Compound, Symmetry, Case, Functional, Remark, Result, expt.
cubic O3Re, -, relaxed from Im-3, DFT (LDA), -, volume per atom 13 Å³ per atom, volume 13.02 Å³/atom (diffraction)
O2Ti, "Fd-3m, No. 227", "biaxially strained by +3% in the (001) plane, cell otherwise fixed", DFT-PBE, -, mean NN distance 1.856 Å; smallest first-neighbour distance of titanium 1.856 Å; maximum distance from Ti to its first-shell neighbors 1.856 Å, -
zinc-blende CdS, -, -, PET-MAD-S 1.6+D3(BJ) (machine-learned potential), -, volume per atom 25 Å³ per atom, volume 24.81 Å³/atom (diffraction)
GeMgO3, "C2/c, No. 15", -, DFT-PBE, -, calculated density 3.936 g/cm3; mean NN distance 1.815 Å; lattice constant a 10.67 Å; b lattice parameter 8.976 Å; cell parameter along the c axis 5.563 Å; conventional-cell β 113.3 °, "a = 9.604, b = 8.937, c = 5.16 Å (298 K, X-ray powder diffraction, on the paper's own axes); GeMgO3 (ilmenite, R-3): density 4.97 g/cm³"
wurtzite FLi, -, -, GW (G₀W₀@PBEsol), -, calculated minimum direct energy gap 12.01 eV, "FLi (Fm-3m): band gap 13.7 eV (single crystal, optical absorption)"
ScZn2, "I4/mmm, No. 139", -, PET-OMAD-S (machine-learned potential), -, elastic modulus C44 61.30 GPa; Voigt-Reuss-Hill Poisson ratio ν_VRH 0.268; aggregate compressional wave velocity VP 4.810 km s⁻¹; polycrystalline shear wave velocity 2.709 km s⁻¹; Debye temperature ΘD from the average sound velocity 352.7 K, -
Ta2Se5, Cmmm, -, DFT-PBE, -, volume per atom 29 Å³ per atom, -
AlBN2, "P3m1, No. 156", -1% strain applied along the [11-20] axis, PET-MAD-S 1.6 (machine-learned potential), -, volume per atom 8 Å³ per atom, -
wurtzite AsIn, "P63mc, No. 186", -, DFT-PBE, -, volume per atom 30 Å³ per atom, AsIn (F-43m): volume 27.79 Å³/atom (diffraction)
BiSbTe3, "C2/m, No. 12", -, r2SCAN+rVV10, -, calculated minimum direct energy gap 0.413 eV, -
O4ScTa, "P21/c, No. 14", constrained to the YTaO4 lattice, DFT-r2SCAN, -, me* 0.72 m_e, -
willemite-II Si3N4, I-43d, at 12 GPa, DFT-PBEsol, without LO-TO splitting, highest Γ-point phonon frequency 971 cm^-1, Si3N4 (P63/m) at ambient pressure: highest zone-centre phonon 1047 cm⁻¹ (Raman)
SnSSe, -, "sheet, +1.2% uniaxial strain along a shortest lattice vector", DFT-PBEsol, -, me* 0.33 m_e, -
ordered AlP0.5As0.5, "R3m, No. 160", (0001)-plane biaxial strain: -1.2%, HSE06@PBE, -, calculated energy gap 1.9 eV, -
HfN3NbZr, "Imm2, No. 44", -, LAK, -, average DOS within approximately ±0.2 eV of the Fermi level 0.303 states/eV per atom, -
Al2GaN3, "P63mc, No. 186", "+5.4% shear, axes [1-100] and [0001]", DFT-HSE06, -, calculated energy gap 4.2 eV, "Al2GaN3 (alloy, P63mc): band gap 4.87 eV (film, optical transmittance and reflectance)"
Hf2ZrTiO8, I-4, -, r2SCAN+D3(BJ), -, me* 2.97 m_e, -
LiAl2, Fm-3m, -, WC, -, average DOS within approximately ±0.2 eV of the Fermi level 0.385 states/eV per atom; Fermi-surface average of vF 10.92 10⁵ m/s, -
AlCuTe2, "P3m1, No. 156", (0001)-plane biaxial strain: -2%, PBE0, -, calculated energy gap 0.9 eV, "unstrained AlCuTe2 (chalcopyrite, I-42d): band gap 2.06 eV (300 K)"
Ba3HfZr2O9, Cmmm, -, MACE-MPA-0 (machine-learned potential), -, VRH shear modulus G 89.03 GPa; aggregate Young's modulus Y (VRH) 223.6 GPa; Voigt-Reuss-Hill Poisson ratio ν_VRH 0.256; aggregate compressional wave velocity VP 6.382 km s⁻¹; polycrystalline shear wave velocity 3.656 km s⁻¹; Debye temperature ΘD from the average sound velocity 487.7 K, -
sphalerite TeZn, -, +0.8% strain applied along the [001] axis, DFT-PBE, -, volume per atom 30 Å³ per atom, unstrained TeZn (F-43m): volume 28.08 Å³/atom (diffraction)
CuIn4GaS8, F-43m, +1% biaxial strain in the (111) plane, DFT (LDA), -, volume per atom 21 Å³ per atom, -
antifluorite Li2S, "Fm-3m, No. 225", (001)-plane biaxial strain: -2%, AM05, -, lowest optical phonon frequency at Γ (imaginary shown as negative) 340.9 cm^-1; mean high-frequency relative permittivity 3.898; directionally averaged long-wavelength refractive index 1.974; birefringence n∥ − n⊥ relative to the optic axis 0.006, -
O6PbSrTi2, "Pmm2, No. 25", -, DFT-PBE, -, lattice constant a 3.821 Å; b lattice parameter 7.679 Å; cell parameter along the c axis 4.722 Å; calculated density 5.831 g/cm3; mean NN distance 1.997 Å, -
Zn2InAl3O8, Cm, +2% uniaxial strain along [100], DFT-PBE, -, me* 0.28 m_e, -
CoRh, "P-6m2, No. 187", -, PET-OMat-S (machine-learned potential), -, ΔEf 0.0 eV atom⁻¹, -
ordered Sc0.2Ga0.4Al0.4N, "R3m, No. 160", at 2.5 GPa, DFT-PBEsol, -, lattice constant a 3.174 Å; cell parameter along the c axis 39.23 Å; calculated density 4.489 g/cm3; mean NN distance 1.924 Å; smallest first-neighbour distance of nitrogen 1.883 Å; maximum distance from N to its first-shell neighbors 2.109 Å, -
TaN, P63/mmc, -1.5% biaxial strain in the (11-20) plane, DFT-PBE, -, average DOS within approximately ±0.2 eV of the Fermi level 0.166 states/eV per atom; Fermi-surface average of vF 4.519 10⁵ m/s; E_strain 10.50 meV/atom; average of the two in-plane principal stresses (tension taken as positive) -10.68 GPa, -
ordered NiGe0.25Si0.75, "R3, No. 146", (0001)-plane biaxial strain: +1%, DFT-r2SCAN, -, average DOS within approximately ±0.2 eV of the Fermi level 0.335 states/eV per atom, -
Cd3ZnS3Se, Pm, +2.25% uniaxial strain along [010], DFT-HSE06, -, calculated minimum direct energy gap 2.209 eV, -
CaSi2, "Fm-3m, No. 225", -, SevenNet-0 (machine-learned potential), -, ΔE (vs. R-3m phase) 965.5 meV/atom, -
NbSiC2, P3m1, -, DFT-PBEsol, -, volume per atom 12 Å³ per atom, -